Calculated properties

* ordered Hf0.5Zr0.5S1.5Te0.5 (Pm, #6): rev-vdW-DF2 near-Fermi-level density of states (DOS, window half-width ≈ 0.4 eV) 0.219 states/eV per atom
* Sr2AgCu3P4 (C222, #21): DFT-r2SCAN near-Fermi-level density of states (DOS, window half-width ≈ 0.4 eV) 0.338 states/eV per atom
* antiperovskite La3InO, V_La^× defect, 40 atoms per supercell: HISS near-Fermi-level density of states (DOS, window half-width ≈ 0.4 eV) 0.450 states/eV per atom
* Pd3Au4AgSn8 (P-3m1, #164), Ga_Sn defect (site 4 of 4), substitution level 1/24: DFT-HSE06 near-Fermi-level density of states (DOS, window half-width ≈ 0.4 eV) 0.294 states/eV per atom
* Y2Pt3PdGa2 (P3m1), neutral Y vacancy (next to 6 Ga, 1 Pd and 7 Pt), 32-atom cell: DFT-HSE06 near-Fermi-level density of states (DOS, window half-width ≈ 0.4 eV) 0.398 states/eV per atom
* Ba2CaPt7B2 (C2/m, #12), Ca_Pt^× defect (13-fold site), 36 atoms per supercell: r²SCAN-L near-Fermi-level density of states (DOS, window half-width ≈ 0.4 eV) 0.298 states/eV per atom
* Sr2Pd4InAs3 (C222, #21), Cd_Pd defect (site 1 of 3), substitution level 1/12: DFT-PBEsol near-Fermi-level density of states (DOS, window half-width ≈ 0.4 eV) 0.486 states/eV per atom
* Fe3Ge (Fm-3m, #225): DFT (LDA) near-Fermi-level density of states (DOS, window half-width ≈ 0.4 eV) 0.968 states/eV per atom, spin polarisation near the Fermi level -7.57 %, highest spin magnetic moment among all atomic sites 2.486 μB [experiment: Fe3Ge (Pm-3m): ordered moment = 2.2 μB (for Fe, magnetization and Mossbauer spectroscopy)]
* Sc4AgZn (P4/mmm, #123): DFT-PBEsol near-Fermi-level density of states (DOS, window half-width ≈ 0.4 eV) 1.369 states/eV per atom
* Zr4Ni7PdSb4 (Pm, #6), pair in the middle configuration: DFT-PBEsol near-Fermi-level density of states (DOS, window half-width ≈ 0.4 eV) 0.605 states/eV per atom, E(pair) − E(isolated defects) -0.034 eV
* Mo5Cr3N8 (Pmm2, #25), V_Cr^× defect (site 2 of 2), 32 atoms per supercell: DFT-HSE06 near-Fermi-level density of states (DOS, window half-width ≈ 0.4 eV) 0.233 states/eV per atom, spin polarisation near the Fermi level 10.81 %, net μ_spin per cell 7.669 μB, highest spin magnetic moment among all atomic sites 2.472 μB
* ScIn (P4/mmm, #123), Hf_Sc defect, substitution level 1/16: r²SCAN+rVV10 near-Fermi-level density of states (DOS, window half-width ≈ 0.4 eV) 0.793 states/eV per atom